How well do first-principles methods describe diamond-cubic Ge (Fd-3m)?

C11. Calculations give 98.5 GPa with BEEF-vdW, 114.8 GPa with DFT (PBEsol), 126.6 GPa with DFT (r2SCAN), 130 GPa with PBE0, 112.2 GPa with MACE-MPA-0 (machine-learned potential), 98.71 GPa with rev-vdW-DF2, 129 GPa with r2SCAN+D3, 135 GPa with HSE06+D3, 111 GPa with revPBE+D3, 104 GPa with DFT (PBE), 128 GPa with hybrid DFT (HSE06), 60.98 GPa with SevenNet-0 (machine-learned potential), 127.3 GPa with DFT (LDA) and 99.6 GPa with revPBE. In the lab it is 129 GPa (cubic, single crystal, 298 K), 128.53 GPa (single crystal, 293 K, high purity), 128.8 GPa (300 K) and 128.9 GPa (single crystal, 300 K).

Young's modulus. Calculations give 116.2 GPa with DFT (PBEsol), 127 GPa with OFR2, 85.95 GPa with GFN1-xTB (tight binding), 118 GPa with revTPSS, 136 GPa with PBE0, 131.9 GPa with DFT (r2SCAN), 119 GPa with AM05, 134 GPa with hybrid DFT (HSE06), 124 GPa with DFT (LDA), 141 GPa with HSE06+D3, 105 GPa with revPBE, 94.43 GPa with rVV10, 122 GPa with PBEsol+D3(BJ) and 130 GPa with SCAN. Experiment gives 128 GPa.

Pressure slope of the gap. Calculations give 135 meV/GPa with DFT (r2SCAN). Measurements give 51 meV/GPa (indirect), 50 meV/GPa (indirect) and 48 meV/GPa.